First-principles data

[PET-OMAD-S (machine-learned potential)] Mg5Ge3H (space group #140): shear modulus (Hill average) = 28.91 GPa, Young's modulus (Hill average) = 74.21 GPa, elastic constant C11 = 100.3 GPa, elastic constant C12 = 39.75 GPa, elastic constant C13 = 37.43 GPa, elastic constant C33 = 85.65 GPa
[LAK] lead iron tantalate (space group #123) (remark: not the ground state; doubtful: it includes the strain energy of another functional's geometry): energy of formation = -2.16 eV per atom
[r2SCAN+rVV10] SrSnO2 (space group #99): calculated smallest direct gap = 1.440 eV
[GFN1-xTB (tight binding)] ordered Sn0.25Ge0.75 (space group #186), (0001) in-plane biaxial strain of +1%, no out-of-plane cell relaxation: lowest optical phonon at the zone centre (negative if imaginary) = 30.93 cm⁻¹
[PBE] Li4AgCl5 (space group #166), -1% [11-20] uniaxial strain: lattice constant c = 46.18 Å, density = 2.881 g/cm³, mean distance to the nearest neighbour = 2.595 Å, shortest distance from Li to its first shell of neighbours = 2.569 Å, longest distance from Li to its first shell of neighbours = 2.606 Å, mean transverse strain = 0.273 %
[PBE+D2] indium monosulfide (space group #58), (100) plane strained biaxially by +2.4%: calculated band gap = 1.20 eV [experiment: unstrained InS (Pnnm): band gap = 1.9 eV (single crystal, 300 K, optical measurements)]
[SCAN] CoNiPAs (space group #25), pressurized to 4 GPa: density of states within about 0.2 eV of the Fermi level = 0.548 states/eV per atom
[PBE] ZrSiTe (space group P4/nmm) (remark: doubtful: it relaxed to a cell whose proportions differ from the given one's by over 8%): volume = 23.1 Å³ per atom [experiment: volume = 21.58 Å³/atom (diffraction)]
[MACE-MPA-0 (machine-learned potential)] TaNbN (space group #8): volume = 13.7 Å³ per atom
[optB88-vdW] hcp platinum (space group #194): volume = 15.9 Å³ per atom [experiment: Pt (Fm-3m): volume = 15.08 Å³/atom (diffraction)]
[PET-MAD-S 1.6 (machine-learned potential)] bcc chromium: longitudinal speed of sound in a polycrystal = 6.518 km/s, transverse speed of sound in a polycrystal = 4.040 km/s, elastic Debye temperature = 588.5 K [experiment: longitudinal speed of sound = 6.61 km/s (at 293 K), transverse speed of sound = 4.01 km/s, Debye temperature = 630 K (bcc)]
[PBEsol] MgLa2TiO6 (space group #123): lattice constant a = 3.882 Å, lattice constant c = 7.832 Å, density = 6.275 g/cm³, mean distance to the nearest neighbour = 2.065 Å
[MACE-MPA-0 (machine-learned potential)] ordered Hg0.25Zn0.75S0.75Se0.25 (space group #156), +3% strain along the [1-100] axis, no transverse cell relaxation: energy relative to the unstrained cell = 5.603 meV/atom, uniaxial stress, positive in tension = 2.578 GPa
[PBEsol] BaMnSn2 (space group #139): density of states within about 0.2 eV of the Fermi level = 0.828 states/eV per atom, largest spin moment on one atom = 3.341 μB
[PBEsol] BiSbSeTe2, freestanding sheet, -3% uniaxial strain along the shortest lattice vector: mean electron mass = 0.10 electron masses
[PBE] Ga2Al2N3P (space group Cm), +2.4% uniaxial strain along [010]: volume = 13.6 Å³ per atom
[r2SCAN] Co4Hf4Si7 (space group I4/mmm): volume = 13.6 Å³ per atom
[PBE] L11 NiCu: net moment = 0.10 μB per atom
[PBEsol] Ti2Si3C5 (space group #156) (remark: doubtful): hole mass (harmonic mean over directions) = 0.897 m_e
[PBEsol] Ga5SbP4As2 (space group #8), using the Ga5AlP4As2 cell parameters: mean distance to the nearest neighbour = 2.365 Å, mean distance from the Sb site to its 4 nearest neighbours = 2.671 Å
[PET-OMat-S (machine-learned potential)] Zr3PtS8 (space group #166), (11-20) plane strained biaxially by -2%: energy relative to the unstrained cell = 4.706 meV/atom, mean in-plane stress, positive in tension = -1.728 GPa
[PET-MAD-S 1.6 (machine-learned potential)] SrMgOS (space group #160), pressurized to 8 GPa: volume = 16.2 Å³ per atom
[SevenNet-l3i5 (machine-learned potential)] ordered TiMoSe0.5Te3.5 (space group #156) (remark: doubtful: it includes the strain energy of another functional's geometry): energy of formation = -0.53 eV per atom
[PBEsol] La2Ru6InSi3 (space group Pmm2), +1.5% uniaxial strain along [001]: volume = 17.4 Å³ per atom